{"formula": "Hf2TlC", "sg": "P63/mmc", "case": "+3% uniaxial strain along [0001], other dimensions held", "xc": "DFT-LDA", "electronic density of states near the Fermi level (within about 0.2 eV) [states/eV per atom]": 0.248}
{"formula": "GeBi6Te10", "sg": "R-3m", "case": "-3.6% biaxial strain in the (0001) plane", "xc": "PET-MAD-S 1.6+D3(BJ) (machine-learned potential)", "cell volume per atom [Å^3/atom]": 32.7}
{"formula": "lead disulfide", "sg": "#62", "xc": "MACE-MPA-0 (machine-learned potential)", "remark": "doubtful: it relaxed to a cell whose proportions differ from the given one's by over 8%", "formation energy [eV/atom]": -0.27}
{"formula": "C₁₀H₈I₂N₂Ni", "sg": "#15", "xc": "HISS+SOC", "calculated Eg^dir [eV]": 2.497, "hole effective mass (harmonic mean over directions) [m0]": 2.241}
{"formula": "CaLaPS", "sg": "#166", "xc": "B3PW91", "calculated electronic band gap [eV]": 2.95}
{"formula": "SnPbTe₂", "sg": "#2", "xc": "DFT-LDA", "remark": "doubtful: the gap is so narrow that the bands may be inverted", "hole effective mass (harmonic mean over directions) [m0]": 0.118, "experiment": "Pb0.50Sn0.50Te (alloy, NaCl type, Fm-3m): hole mass 0.385 m_e (4.5e+20 carriers per cm³, 77 K, susceptibility mass, p-type, Drude fit, infrared reflectivity)"}
{"formula": "CdTeMoO₆", "sg": "#18", "xc": "r²SCAN+rVV10", "cell volume per atom [Å^3/atom]": 13.8, "experiment": "CdTeMoO6 (P-421m): volume 14.05 Å³/atom (diffraction)"}
{"formula": "GaMnNi₂", "sg": "#139", "xc": "N12", "orbital moment m_orb of the most strongly magnetic element [μB]": 0.029}
{"formula": "BeMg3S2Se2", "sg": "R3m", "xc": "PET-OMAD-S (machine-learned potential)", "cell volume per atom [Å^3/atom]": 22.0}
{"formula": "NiZr₂Si₃", "sg": "#194", "xc": "HSE", "B0 [GPa]": 171}
{"formula": "ZnCd₃Se₄", "sg": "#215", "xc": "DFT-LDA", "hole effective mass (harmonic mean over directions) [m0]": 0.122}
{"formula": "Ni₃Pt₂Co₃Fe₈", "sg": "#38", "case": "(100) plane strained biaxially by -1.6%", "xc": "GGA-PBEsol", "cell volume per atom [Å^3/atom]": 11.3}
{"formula": "Li8Pb", "sg": "I4/mmm", "xc": "GGA-PBEsol", "cell volume per atom [Å^3/atom]": 19.5}
{"formula": "CH₄N₂O", "sg": "#18", "xc": "rVV10", "calculated electronic band gap [eV]": 4.91}
{"formula": "monoclinic ferrocene (C₁₀H₁₀Fe)", "case": "under 3 GPa", "xc": "HSE06+D3", "lattice parameter a [Å]": 5.392, "lattice parameter b [Å]": 7.743, "cell length c [Å]": 9.380, "calculated density [g/cm^3]": 1.895, "mean distance to the closest neighbouring atom [Å]": 1.121, "d_min(Fe–first shell) [Å]": 2.029}
{"formula": "magnesium metaphosphate", "sg": "#162", "case": "using the MgAs₂O₆ cell parameters", "xc": "PBEsol+D3(BJ)", "calculated electronic band gap [eV]": 3.93}
{"formula": "CdGaInO₄", "sg": "#160", "xc": "DFT-LDA", "calculated Eg^dir [eV]": 0.593}
{"formula": "kyanite (Al₂SiO₅)", "case": "-2.4% axial strain along [100] at fixed cross-section", "xc": "r²SCAN", "calculated Eg^dir [eV]": 7.000, "experiment": "unstrained Al2SiO5 (kyanite, P-1): band gap 9.4 eV (300 K, normal-incidence specular reflectance)"}
{"formula": "HfGa₂MgO₆", "sg": "#146", "xc": "HSE06+BSE", "reflectance R at λ = 589 nm [%]": 11.77, "n at 589 nm": 2.044}
{"formula": "ZrNbLa₄O₁₀", "sg": "#38", "xc": "r²SCAN", "reflectance R at λ = 589 nm [%]": 9.630, "n at 589 nm": 1.879, "optical extinction coefficient at a wavelength of 589 nm": 0.167, "n at 193 nm": 2.357, "optical extinction coefficient at a wavelength of 193 nm": 1.035}
{"formula": "In₂CuCoNi₂", "sg": "#156", "xc": "r²SCAN", "electronic density of states near the Fermi level (within about 0.2 eV) [states/eV per atom]": 0.440, "spin polarisation in the vicinity of the Fermi level [%]": -9.26, "maximum atom-resolved spin moment [μB]": 1.535}
{"formula": "Pd₃Co₅", "sg": "#160", "case": "FM spin arrangement", "xc": "optPBE-vdW", "magnetization M [μB per atom]": 1.21}
{"formula": "Sn₄Ga₃AlTe₄", "sg": "#6", "xc": "HSE", "remark": "doubtful: it includes the strain energy of another functional's geometry", "formation energy [eV/atom]": -0.25}
{"formula": "Mn₂₃C₆", "sg": "#225", "case": "under 1.5 GPa", "xc": "r²SCAN", "remark": "doubtful", "cell volume per atom [Å^3/atom]": 9.9, "experiment": "Mn23C6 (Fm-3m) at ambient pressure: volume 10.25 Å³/atom (298 K, diffraction)"}